{"compound": "antimony trisulfide", "space_group": "R-3m", "system": "sheet, 2 layers", "method": "DFT-LDA", "calculated band-gap energy [eV]": 0.40, "experimental value": "bulk Sb2S3 (orthorhombic stibnite, Pnma): band gap 1.7 eV (single crystal, optical absorption)"}